{"formula": "SO2 (sulfur dioxide)", "sg": "Aea2, No. 41", "case": "[010] axis strained uniaxially by +2%", "xc": "G0W0+BSE", "lowest direct exciton binding energy [eV]": 4.155, "E_opt (first bright exciton) [eV]": 3.518, "589 nm refractive index with excitonic contributions included": 1.509, "experiment": "SO2 (Aea2): refractive index 1.48 (film, at 670 nm, 85 K, two-angle laser interferometry)"}
{"formula": "GaAlNBi", "sg": "Pmn21, No. 31", "xc": "r2SCAN+D3(BJ)", "optical reflectivity at a wavelength of 589 nm [%]": 48.65, "real refractive index (589 nm)": 2.087, "extinction coefficient at 589 nm": 2.594, "real refractive index (193 nm)": 1.305, "extinction coefficient at 193 nm": 1.861}